DFT results

At the EAM (force field) level, Fe$_2$Ni$_3$Pd (P4/mmm, no. 123) (remark: doubtful: it relaxed to a cell whose proportions differ from the given one's by over 8%) shows a volume of 11.9 Å³/atom. Measurements on unstrained VSb2 (I4/mcm) find a volume of 20.18 Å³/atom (293 K, diffraction). At the DFT-r2SCAN level, VSb$_2$ (I4/mcm, no. 140) (biaxial ε$_∥$ = -3%, (110) plane) shows a volume of 19.2 Å³/atom. At the DFT-HSE06 level, Ba$_2$HfTiRh$_2$Sb$_4$ (C222, no. 21) shows a volume of 26.5 Å³/atom. According to HSE03, Nb$_3$VO$_{10}$ (P1, no. 1) has a volume of 21.2 Å³/atom.